Calculated properties

At the HSE06@PBE level, a 2D slab of β-GaS (P6₃/mmc, no. 194) (2L) shows an ionization potential of 6.5 eV. When GaS (P63/mmc) is measured, the ionisation energy is 6.5 eV (ultraviolet photoemission in ultrahigh vacuum).
At the LDA level, a 2D slab of BiSbSe₂Te (R3m, no. 160) (3L) (remark: doubtful) shows an ionization potential of 5.8 eV.
According to LDA, a 2D slab of H₄SnN₂F₂ (C2/m, no. 12) (2L) has an ionization potential of 6.1 eV.
At the PBE+D3(BJ) level, a sheet of ZrSSe (P-3m1) (1 layer) (remark: doubtful) shows an ionization potential of 6.5 eV.
At the r2SCAN level, the (11-20) surface of CaCd2P2 (P-3m1) (4.3 Å film) shows an ionization potential of 4.8 eV.
According to PBE0@PBE, the (010) face of ordered GaP₀.₈As₀.₂ (Cm, no. 8) (5.9 Å thick) has an ionization potential of 6.1 eV.
At the PBEsol+D3(BJ)+SOC level, a sheet of beta-GaSe (P63/mmc) (3 layers) shows an ionization potential of 5.3 eV. Measurements on GaSe (P-6m2) find an ionisation energy of 5.4 eV (ultraviolet photoemission in ultrahigh vacuum).
According to HSE06@PBE, the (10-11) face of SrCd₂As₂ (P-3m1, no. 164) (3.4 Å thick) has an ionization potential of 4.2 eV.
According to HSE06@PBE, a 2D slab of ordered WS₁.₇₅Te₀.₂₅ (Cm, no. 8) (number of layers: 1) (remark: doubtful) has an ionization potential of 6.0 eV.
At the r2SCAN+D3(BJ) level, a 2D slab of BiSb₃Se₃Te₃ (Cm, no. 8) (number of layers: 1) shows an ionization potential of 5.3 eV.
At the PBEsol level, the (100) surface of GaAl4Sb5 (Imm2) (4.4 Å film) shows an ionization potential of 5.1 eV.
According to LDA, the (100) face of ordered GaP₀.₄As₀.₆ (Imm2, no. 44) (5.9 Å thick) has an ionization potential of 5.3 eV.
According to HSE06@PBE, the (10-10) surface of wurtzite CdSe (P63mc) (7.4 Å film) has an ionization potential of 6.2 eV. Experimentally, CdSe (P63mc) has an ionisation energy of 6.65 eV.
At the HSE06@PBE level, a 2D slab of orthorhombic SnSe (Pnma, no. 62) (number of layers: 1) shows an ionization potential of 4.6 eV. Measurements on SnSe (orthorhombic (GeS-type, Pnma)) find an ionisation energy of 4.92 eV ((100) face, XPS secondary cut-off).
According to HSE06@PBE, the (10-10) face of 4H-SiC (P6₃mc, no. 186) (H-passivated thin film, t = 10.7 Å) has an ionization potential of 5.6 eV.
At the PBE level, the (0001) surface of GdCl3 (P63/m) (4.1 Å film) shows an ionization potential of 8.1 eV.
At the r2SCAN level, the (100) face of Ge₂Si (Imma, no. 74) (H-passivated thin film, t = 5.9 Å) shows an ionization potential of 4.8 eV.
At the PBE0@PBE level, the (10-10) face of wurtzite GaAs (P6₃mc, no. 186) (3.5 Å thick) shows an ionization potential of 6.0 eV. In the lab, GaAs (F-43m) shows an ionisation energy of 5.4 eV.
At the PBE level, the (110) face of NbNO (I4₁md, no. 109) (4.2 Å thick) shows an ionization potential of 5.5 eV.
At the HSE06@PBE level, the (100) face of α-As₂Te₃ (7.0 Å thick) shows an ionization potential of 5.1 eV.
According to r2SCAN+D3(BJ), the (0001) face of B₆P (R-3m, no. 166) (7.9 Å thick) has an ionization potential of 5.7 eV.
According to PBE, a (111) film of Rb2S (about 9 Å thick, with Na for the outermost Rb) has an ionization potential of 4.1 eV.
According to LDA, a 2D slab of tungstenite (WS₂) (P6₃/mmc, no. 194) (number of layers: 1) has an ionization potential of 5.9 eV. In the lab, WS2 (R3m) shows an ionisation energy of 5.74 eV (film, 1 layer).
At the PBE0@PBE level, the (010) face of Ta₂O₅ (Cmmm, no. 65) (13.1 Å thick) shows an ionization potential of 7.2 eV.